DFT results

According to MGGAC, CuSrSF (P4/nmm) (remark: doubtful) has a hole effective mass mh* harmonically averaged over directions of 1.247 m_e.
At the r2SCAN level, Co2TiZr (Fm-3m) shows a magnetic moment of 0.47 μ_B/atom.
At the r2SCAN level, Al2MoTi3 (Cmmm) ((100) plane strained biaxially by +3%) shows a N(E) within ~0.4 eV of EF of 0.584 states/eV per atom, an E_strain of 22.79 meV atom⁻¹ and a half-trace of the in-plane stress tensor (compression negative) of 7.517 GPa.
According to PBEsol, Pt2Ni (Immm) (no spin) has a N(E) within ~0.4 eV of EF of 1.775 states/eV per atom and an energy with respect to the ferromagnetically initialized state of 21.04 meV per Ni atom.
According to r2SCAN, Ba4In (I4/m) has a volume per atom of 54.5 Å^3/atom.
According to PBEsol, CuAu-ordered InAgSe2 has a volume per atom of 27.3 Å^3/atom. Experiment gives InAgSe2 (I-42d) a volume of 27.27 Å³/atom (diffraction).
According to HSE03, Cu2Y2Cd (P4/mbm) has a N(E) within ~0.2 eV of EF of 0.786 states/eV per atom.
At the LDA level, Ni2CuAl5 (Imm2) shows a ΔHf of -0.28 eV/atom.
At the vdW-DF-C09 level, C4H12Cl2PtS2 (P21/c) (at 1.5 GPa) (remark: doubtful) shows a hole effective mass mh* harmonically averaged over directions of 9.070 m_e.
According to PET-OMat-S (machine-learned potential), Al2NbV3N2 (P3m1) (+3% biaxial (11-20) strain at constant perpendicular cell length) has an E_strain of 26.11 meV atom⁻¹ and a half-trace of the in-plane stress tensor (compression negative) of 10.45 GPa.
At the PBEsol level, RbCs3Se2 (Fmmm) shows a computed bandgap energy of 1.74 eV.
At the HSE06 level, HgCd6Te7 (R3m) (remark: doubtful: it includes the strain energy of another functional's geometry) shows a ΔHf of -0.54 eV/atom.